Simulation summary

- orthorhombic BaBr2 [Pnma], (001) surface, 4.9 Å film: DFT-r2SCAN E<sub>vac</sub> − E<sub>VBM</sub> 7.7 eV
- rhombohedral ordered Cd<sub>0.5</sub>Hg<sub>0.5</sub>S [#160], (11-20) surface plane, 8.3 Å film: DFT-PBEsol E<sub>vac</sub> − E<sub>VBM</sub> 5.8 eV
- rhombohedral Sb<sub>2</sub>Se<sub>2</sub>Te [#160], ultrathin sheet, 2 layers: HSE03 (remark: doubtful) E<sub>vac</sub> − E<sub>VBM</sub> 4.7 eV
- rhombohedral tungsten disulfide, ultrathin sheet, 1 layer: PBE+D3(BJ) E<sub>vac</sub> − E<sub>VBM</sub> 5.7 eV; vs measured: WS2 (R3m): ionisation energy 5.74 eV (film, 1 layer)
- Ga3PAsSb [P3m1], (11-20) surface, 6.2 Å film: DFT-PBE E<sub>vac</sub> − E<sub>VBM</sub> 5.0 eV
- monoclinic ordered In<sub>0.75</sub>Ga<sub>0.25</sub>Sb [#8], (010) surface plane, 9.2 Å film: DFT-PBE E<sub>vac</sub> − E<sub>VBM</sub> 4.6 eV
- monoclinic TaNbO<sub>5</sub> [#8], (010) surface plane, 3.8 Å film: vdW-DF-C09 E<sub>vac</sub> − E<sub>VBM</sub> 6.6 eV
- Pt3Se5S [R3], sheet, 2 layers: DFT (LDA) (remark: doubtful) E<sub>vac</sub> − E<sub>VBM</sub> 5.3 eV
- rhombohedral In<sub>5</sub>Sb<sub>4</sub>Bi [#160], (11-20) surface plane, 7.0 Å film: DFT-PBEsol E<sub>vac</sub> − E<sub>VBM</sub> 4.5 eV
- gallium(II) sulfide (GaS), ultrathin sheet: DFT-PBE E<sub>vac</sub> − E<sub>VBM</sub> 6.3 eV
- monoclinic ordered Li<sub>2</sub>Ge<sub>0.5</sub>Si<sub>0.5</sub>S<sub>3</sub> [#8], (010) surface plane, 11.8 Å film: HSEsol E<sub>vac</sub> − E<sub>VBM</sub> 6.7 eV
- diamond cubic Si [Fd-3m], (001) surface, 15.0 Å film, hydrogen-capped: AM05 E<sub>vac</sub> − E<sub>VBM</sub> 4.8 eV
- orthorhombic Ga<sub>2</sub>AlSb<sub>3</sub> [#44], (100) surface plane, 4.3 Å film: rVV10 E<sub>vac</sub> − E<sub>VBM</sub> 5.0 eV
- hexagonal lithium arsenide (Li<sub>3</sub>As) [#191], (11-20) surface plane, 6.8 Å film: DFT-PBE E<sub>vac</sub> − E<sub>VBM</sub> 3.9 eV
- Al2GaAs3 [I-4m2], (100) surface, 4.0 Å film: DFT-HSE06 E<sub>vac</sub> − E<sub>VBM</sub> 6.0 eV
- monoclinic BiSb<sub>3</sub>Se<sub>2</sub>Te<sub>4</sub> [#8], (010) surface plane, 8.4 Å film: DFT-PBEsol E<sub>vac</sub> − E<sub>VBM</sub> 4.9 eV